Calculated properties

With LAK, we obtain for La4Mn3FeSi4 (Pmm2) (under biaxial strain of -3% in the (001) plane) (remark: doubtful) an electronic density of states near the Fermi level (within about 0.4 eV) of 0.561 states/eV per atom, a spin polarization near the Fermi level of -34.49 % and a largest local magnetic moment (spin contribution) of 2.957 Bohr magnetons. With r²SCAN, we obtain for CePdSn (F-43m) a theoretical band gap of 0.24 eV. With MEAM (force field), we obtain for FeCo7 (P-6m2) (-0.8% biaxial strain in the (0001) plane) an elastic strain energy of 1.781 meV atom⁻¹ and a mean biaxial stress (tension positive) of -3.241 GPa. With SevenNet-0 (machine-learned potential), we obtain for CaV2As2 (P-3m1) a volume of 19.4 Å³/atom. With DFT-LDA, we obtain for Fe3CoNi8 (P2/m) (under biaxial strain of +1.5% in the (010) plane) a cell parameter a of 4.953 Å, a b lattice parameter of 3.373 Å, a unit cell dimension c of 7.808 Å, a volumetric mass density of 9.310 g/cm³, a mean nearest-neighbour (NN) spacing of 2.421 Å and a distance from nickel to the closest atom in its first coordination shell of 2.421 Å. Experiment gives CdS (P63mc) a longitudinal speed of sound of 4.25 km/s (single crystal, low temperature, resonant Brillouin scattering) and a transverse speed of sound of 1.79 km/s. Experiment gives CdS (hexagonal, P63mc) a Poisson's ratio of 0.38 (293 K, polycrystal average from single-crystal data). Experiment gives CdS (wurtzite, P63mc) a Debye temperature of 215 K (calorimetric, low-temperature limit). With r²SCAN, we obtain for rock-salt CdS (Fm-3m) a Poisson's ratio from the Hill-averaged bulk and shear moduli of 0.299, a polycrystalline longitudinal sound velocity of 4.779 km/s, a transverse wave speed cT in a polycrystalline solid of 2.560 km/s and a θD from elastic constants of 311.5 K. Measurements on unstrained Hg11Ga4P4Cl16 (C2/m) find a volume of 29.07 Å³/atom (293 K, diffraction). Calculations on Hg11Ga4P4Cl16 (C2/m) (ε_[001] = +2%, uniaxial) with DFT-LDA yield a volume of 27.4 Å³/atom. With GGA-PBEsol, we obtain for ordered GeSe0.5Te0.5 (P4/mmm) a stiffness matrix element C44 of 20.79 GPa, a Poisson's ratio from the Hill-averaged bulk and shear moduli of 0.205, a polycrystalline longitudinal sound velocity of 4.134 km/s, a transverse wave speed cT in a polycrystalline solid of 2.519 km/s and a θD from elastic constants of 285.1 K. With PET-OMat-S (machine-learned potential), we obtain for Cu8SeS4Te3 (Cmm2) a volume of 18.5 Å³/atom. Experiment gives unstrained InSb (F-43m) a volume of 33.85 Å³/atom (diffraction). With GGA-PBE, we obtain for zinc-blende InSb (F-43m) (-1.2% uniaxial strain along [111]) a volume of 36.3 Å³/atom. With MACE-MPA-0 (machine-learned potential), we obtain for GaAl5N3As3 (P3m1) a volume of 16.0 Å³/atom. Calculations on ordered TiS0.5Se1.5 (P3m1) with PBE+D3(BJ) yield a volumetric mass density of 4.943 g/cm³, a mean nearest-neighbour (NN) spacing of 2.514 Å, a cell parameter a of 3.414 Å, a unit cell dimension c of 12.14 Å and an average distance from the Ti site to its 6 nearest neighbors of 2.528 Å.